Calculated properties

Task: estimate the PBE0 result for CdTe (cadmium telluride) (biaxial ε∥ = -1.2%, (001) plane).
Answer: calculated band gap 2.13 eV
Measurements on unstrained CdTe (F-43m) find a band gap of 1.56 eV (bulk).

Task: estimate the LDA (VWN) result for NiCuSn2 (P-3m1, trigonal) (lattice fixed to that of AuCuSn2).
Answer: calculated band gap 0.00 eV

Task: estimate the GW (G0W0@PBEsol) result for NaYSe2 (R-3m, rhombohedral) (biaxial ε∥ = -2.4%, (0001) plane).
Answer: calculated band gap 2.74 eV

Task: estimate the PBE0@PBE result for NaCl-type barium selenide ((001)-plane biaxial strain: +1.5%, cell clamped out of plane).
Answer: calculated band gap 3.45 eV
As measured, unstrained BaSe (Fm-3m) has a band gap of 3.6 eV.

Task: estimate the PBE result for hexagonal diamond silicon (biaxial ε∥ = +1%, (0001) plane).
Answer: calculated band gap 0.44 eV
Measurements on unstrained Si (4-layer polytype, P63/mmc) find a band gap of 1.2 eV (optical transmission).

Task: estimate the HSE06@PBE result for CsAu (cesium auride) (Pm-3m, cubic) (uniaxial strain ∥ [001]: -3.6%).
Answer: calculated band gap 0.95 eV
When unstrained CsAu (Pm-3m) is measured, the optical gap is 2.6 eV (optical absorption).

Task: estimate the PBEsol result for LaGe2 (I4/mmm).
Answer: calculated band gap 0.00 eV
Experimentally, LaGe2 (ThSi2 type (tI12), I41/amd) has a band gap of 0 eV (a metal, no gap).

Q: What does HSE03 give for 2H-silicon carbide (P6_3mc, hexagonal) (external pressure of 3 GPa)?
A: The calculated band gap is 2.95 eV.
In the lab, SiC (2H, P63mc) at ambient pressure shows a band gap of 3.3 eV.

Task: estimate the PBE result for ZnTe (zinc telluride) (biaxial ε∥ = +1%, (111) plane).
Answer: calculated band gap 1.25 eV
Measurements on unstrained ZnTe (cubic, F-43m) find a band gap of 2.26 eV (300 K).

Q: What does GW (G0W0@PBE) give for antifluorite sodium sulfide?
A: The calculated band gap is 4.27 eV.

Q: What does rSCAN give for NaCl (sodium chloride)?
A: The calculated band gap is 5.91 eV.
When it is measured, the band gap is 9.0 eV (approximate, optical absorption).

Task: estimate the PBEsol result for AlBN2 (P3m1, trigonal) (biaxial ε∥ = -1.2%, (10-10) plane).
Answer: calculated band gap 4.08 eV

Task: estimate the LDA result for RbO3Cl (R3m).
Answer: calculated band gap 5.09 eV

Task: estimate the PBE result for rock-salt YS (Fm-3m) (at 0.5 GPa).
Answer: calculated band gap 0.00 eV
In the lab, YS (Fm-3m) at ambient pressure shows a band gap of 0 eV (a metal, no gap).

Q: What does HSE06 give for CsSn (Cmcm, orthorhombic)?
A: The calculated band gap is 0.00 eV.

Task: estimate the HSE06@PBE result for beta-lithium nitride (uniaxial strain ∥ [1-100]: -3%).
Answer: calculated band gap 2.25 eV
In the lab, unstrained Li3N (P6/mmm) shows a band gap of 2.2 eV (300 K).